formula	space group	system	functional	remark	result	lab value
Ba$_{2}$Au$_{3}$Sc$_{3}$O$_{8}$	No. 155	-	GGA-PBE	-	density 7.193 g/cm³; mean distance to the nearest neighbour 2.104 Å; lattice constant a 8.954 Å; lattice constant c 11.25 Å; mean distance from the Sc site to its 4 nearest neighbours 2.142 Å	-
LaYSc$_{2}$O$_{6}$	No. 156	-	LAK	-	formation energy -3.7 eV per atom	-
PbVCO	No. 156	[1$\bar{1}$00], [0001] shear strain component = +2.25%	GGA-PBEsol	-	density of states at the Fermi level 0.202 states/eV per atom; mean Fermi velocity 5.219 10⁵ m/s; energy relative to the unstrained cell 0.161 meV/atom; shear stress 0.148 GPa	-
B1 AgF	-	-	r²SCAN	-	volume 15 Å³ per atom	volume 14.89 Å³/atom (diffraction)
SnSi3CGe3	Pmm2	-	PET-OMAD-S (machine-learned potential)	-	lowest optical phonon at the zone centre (negative if imaginary) 62.38 cm⁻¹	-
K$_{2}$MgHgBr$_{6}$	No. 123	under 4.5 GPa	GGA-PBE	-	density of states within about 0.2 eV of the Fermi level 0.039 states/eV per atom	-
InCu7O4	C2/m	+1% uniaxial strain along [001], other dimensions held	GGA-PBE	-	electron effective mass 0.22 electron masses	-
KSb$_{2}$	No. 227	-	r²SCAN	-	volume 32 Å³ per atom	-
Ca2InTaO6	P4/mmm	-	r2SCAN+rVV10	doubtful	electron effective mass 0.46 electron masses	-
Ga$_{2}$PAs	No. 156	-	GGA-PBE	-	lowest optical phonon at the zone centre (negative if imaginary) 53.75 cm⁻¹	-
Zn$_{2}$HfSnO$_{6}$	No. 146	(0001) in-plane biaxial strain of +2%, no out-of-plane cell relaxation	GGA-PBE	doubtful: the cells may differ in a second way, such as a distortion that only some of them made, so their differences needn't come from the stated change	energy relative to the unstrained cell 9.819 meV/atom; mean in-plane stress, positive in tension 5.576 GPa	-
LaNi$_{2}$Sn$_{2}$	No. 129	-	GGA-PBE	-	volume 21 Å³ per atom	-